{"formula": "InSe", "case": "sheet, +1.2% biaxial strain in its plane", "xc": "HSE06", "calculated minimum direct band gap [eV]": 2.057}
{"formula": "LiI", "sg": "P63mc", "xc": "HSE06@PBE", "calculated minimum direct band gap [eV]": 5.358, "measured": "LiI (P63mc): optical gap = 6.12 eV (film, exciton spectrum)"}
{"formula": "MoSTe", "case": "sheet", "xc": "r²SCAN", "calculated minimum direct band gap [eV]": 1.479}
{"formula": "elpasolite Rb2KScF6", "xc": "r²SCAN", "calculated minimum direct band gap [eV]": 7.465}
{"formula": "PbF4", "sg": "I4/mmm", "xc": "r²SCAN+D3(BJ)", "calculated minimum direct band gap [eV]": 2.404}
{"formula": "PbBi2TiO6", "sg": "R32", "case": "at 6 GPa", "xc": "HSE06", "calculated minimum direct band gap [eV]": 1.657}
{"formula": "ZrHfSe4", "sg": "P-4m2", "xc": "HSE06@PBE", "calculated minimum direct band gap [eV]": 1.203}
{"formula": "α-quartz BeF2", "sg": "P3121", "case": "+1.5% biaxial strain in the (0001) plane, other dimensions held", "xc": "GW (G0W0 from PBE)", "calculated minimum direct band gap [eV]": 13.10}